## fluorite-type strontium chloride
TPSS results
volume: 29 Å^3/atom
measured: volume 28.23 Å³/atom (diffraction)

## vanadium(III) fluoride (VF3) [Pm-3m, cubic]
SevenNet-l3i5 (machine-learned potential) results
volume: 15 Å^3/atom
measured: VF3 (R-3c): volume 12.95 Å³/atom (diffraction)